DFT results

* hexagonal MoTe₄W (P6̄m2), neutral V_Te center (next to 3 W), 24-atom cell: HSE06@PBE calculated widest DOS gap near the Fermi level E_F 0.681 eV, calculated energy gap between occupied and unoccupied states 0.681 eV
* cubic perovskite strontium zirconium oxide, N_O center, 16.7% N: HSE calculated widest DOS gap near the Fermi level E_F 2.314 eV, calculated energy gap between occupied and unoccupied states 0.000 eV, net magnetic moment of the simulation cell (spin only) 1 μ_B, largest local spin magnetic moment μ_spin 0.569 μ_B
* monoclinic Ge₅HfN₈ (Pm), C_N center (site 1 of 8), 1 in 16: HSE06@PBE calculated widest DOS gap near the Fermi level E_F 2.020 eV, calculated energy gap between occupied and unoccupied states 2.020 eV, net magnetic moment of the simulation cell (spin only) 1 μ_B, largest local spin magnetic moment μ_spin 0.252 μ_B
* MgO (Fm-3m), As substituting for O, 1 in 16: GGA-PBE calculated widest DOS gap near the Fermi level E_F 2.627 eV, calculated energy gap between occupied and unoccupied states 0.000 eV; vs lab value: undoped MgO (magnesia, Fm-3m): band gap 7.8 eV
* h-barium titanium oxide: PBE0 calculated widest DOS gap near the Fermi level E_F 3.935 eV, calculated energy gap between occupied and unoccupied states 3.935 eV; vs lab value: BaTiO3 (P4mm): band gap 3.25 eV
* orthorhombic tantalum(V) oxide (Cmmm), Nb_Ta center, 1 in 8: HSE06@PBE calculated widest DOS gap near the Fermi level E_F 3.887 eV, calculated energy gap between occupied and unoccupied states 3.887 eV; vs lab value: undoped Ta2O5 (phase not stated): band gap 3.85 eV (crystalline)
* tetragonal Cd₂CuGaS₄ (I4̄2m), Mg_Cu center, 1 in 5: GGA-PBE calculated widest DOS gap near the Fermi level E_F 0.432 eV, calculated energy gap between occupied and unoccupied states 0.000 eV
* tetragonal ClCs₄F₂I (P4/m): HSEsol calculated widest DOS gap near the Fermi level E_F 4.208 eV, calculated energy gap between occupied and unoccupied states 4.208 eV
* rhombohedral SSe₃Sr₄ (R3̄m), Bi_S center, 1 in 4: SCAN calculated widest DOS gap near the Fermi level E_F 1.538 eV, calculated energy gap between occupied and unoccupied states 0.157 eV
* trigonal Al₂AsSb (P3m1): PBEsol0 calculated widest DOS gap near the Fermi level E_F 1.761 eV, calculated energy gap between occupied and unoccupied states 1.761 eV
* monoclinic zirconium diselenide (P2₁/c), Ta_Zr center, 25% Ta: TPSS calculated widest DOS gap near the Fermi level E_F 0.346 eV, calculated energy gap between occupied and unoccupied states 0.000 eV; vs lab value: undoped ZrSe2 (P-3m1): band gap 1.12 eV (single crystal, optical absorption)
* SnGe2N4 (Pm), neutral Ge-on-Sn antisite (site 2 of 2), 28-atom cell: MS2 calculated widest DOS gap near the Fermi level E_F 1.124 eV, calculated energy gap between occupied and unoccupied states 1.124 eV
* scheelite hafnium germanate, In_Ge center, 1 in 4: DFT-LDA calculated widest DOS gap near the Fermi level E_F 3.624 eV, calculated energy gap between occupied and unoccupied states 0.000 eV
* 6H-silicon carbide (P6₃mc), neutral Oᵢ center, 48-atom cell: HSE06@PBE calculated widest DOS gap near the Fermi level E_F 2.485 eV, calculated energy gap between occupied and unoccupied states 2.485 eV; vs lab value: undoped SiC (6-layer polytype, P63mc): band gap 3.02 eV (an indirect gap, less the exciton's binding energy, at 4.2 K, by photoluminescence)
* orthorhombic Pb₅SSe₄ (Immm): GGA-PBE calculated widest DOS gap near the Fermi level E_F 0.444 eV, calculated energy gap between occupied and unoccupied states 0.444 eV
* tetragonal GeO₈Si₃ (P4̄): HSE06@PBE calculated widest DOS gap near the Fermi level E_F 7.108 eV, calculated energy gap between occupied and unoccupied states 7.108 eV
* Hg3Bi2S2Cl8 (C2/m): HSE06@PBE calculated widest DOS gap near the Fermi level E_F 4.033 eV, calculated energy gap between occupied and unoccupied states 4.033 eV; vs lab value: band gap 3.26 eV (optical measurement)
* rhombohedral AlAs₄Ga₃ (R3m), neutral V_Al center, 32-atom cell: GGA-PBEsol calculated widest DOS gap near the Fermi level E_F 0.405 eV, calculated energy gap between occupied and unoccupied states 0.000 eV; vs lab value: Ga0.75Al0.25As (alloy, F-43m): band gap 1.81 eV (film, 300 K, direct, reflectivity)
* CdHgTe2 (Cm), neutral Te vacancy (site 5 of 6), 36-atom cell: r²SCAN calculated widest DOS gap near the Fermi level E_F 0.721 eV, calculated energy gap between occupied and unoccupied states 0.721 eV
* trigonal MgO₂Zn (P3m1), Ni_Zn center, 1 in 9: GGA-PBEsol calculated widest DOS gap near the Fermi level E_F 0.803 eV, calculated energy gap between occupied and unoccupied states 0.000 eV; vs lab value: MgO2Zn (alloy, P63mc): band gap 4.5 eV (film)
* rhombohedral GeSb₂Se₂Te₂ (R3m), neutral V_Ge center, 28-atom cell: r2SCANh calculated widest DOS gap near the Fermi level E_F 0.344 eV, calculated energy gap between occupied and unoccupied states 0.000 eV
* hexagonal Ge₃N₈Si₃ (P6̄), neutral Nᵢ center, 28-atom cell: HSE (remark: doubtful) calculated widest DOS gap near the Fermi level E_F 2.452 eV
* chalcopyrite lithium indium sulfide, Sb_S center, 6.25% Sb: GGA-PBE calculated widest DOS gap near the Fermi level E_F 0.681 eV, calculated energy gap between occupied and unoccupied states 0.486 eV; vs lab value: undoped LiInS2 (orthorhombic, Pna21): band gap 3.57 eV
* monoclinic GeO₈SiSn₂ (P2/m), neutral V_Sn center, 48-atom cell: HSEsol calculated widest DOS gap near the Fermi level E_F 1.687 eV, calculated energy gap between occupied and unoccupied states 0.290 eV, largest local spin magnetic moment μ_spin 0.702 μ_B
* zinc-blende AlP (F-43m), As substituting for P, 1 in 16: HSE06@PBE calculated widest DOS gap near the Fermi level E_F 2.242 eV, calculated energy gap between occupied and unoccupied states 2.242 eV; vs lab value: undoped AlP (sphalerite, F-43m): band gap 2.5 eV (298 K)
* hexagonal cadmium telluride, under +1.6% of biaxial strain in the (0001) plane: HSE03 calculated widest DOS gap near the Fermi level E_F 1.367 eV, calculated energy gap between occupied and unoccupied states 1.367 eV; vs lab value: CdTe (P63mc): band gap 1.47 eV (film, UV-Vis absorption)
* orthorhombic BrCl₃Li₄ (Cmmm): GGA-PBE calculated widest DOS gap near the Fermi level E_F 5.412 eV, calculated energy gap between occupied and unoccupied states 5.412 eV
* rhombohedral gallium(II) sulfide (R3̄m): PBE+D3(BJ) calculated widest DOS gap near the Fermi level E_F 1.431 eV, calculated energy gap between occupied and unoccupied states 1.431 eV; vs lab value: GaS (3-layer polytype, R-3m): band gap 2.55 eV (film, room-temperature photoluminescence)
* CaMgAsBr (Pmm2): HSE06@PBE calculated widest DOS gap near the Fermi level E_F 1.675 eV, calculated energy gap between occupied and unoccupied states 1.675 eV
* Pb3ZrTi2O9 (P4mm), In substituting for Pb (site 3 of 3), 1 in 6: HSE calculated widest DOS gap near the Fermi level E_F 0.355 eV, calculated energy gap between occupied and unoccupied states 0.000 eV
* PbSO3 (P21/m), neutral O vacancy (site 1 of 2), 40-atom cell: r²SCAN calculated widest DOS gap near the Fermi level E_F 2.571 eV, calculated energy gap between occupied and unoccupied states 2.571 eV
* SnSi7C8 (Pm), neutral Si vacancy (site 4 of 7), 32-atom cell: HSE06@PBE calculated widest DOS gap near the Fermi level E_F 1.036 eV, calculated energy gap between occupied and unoccupied states 0.842 eV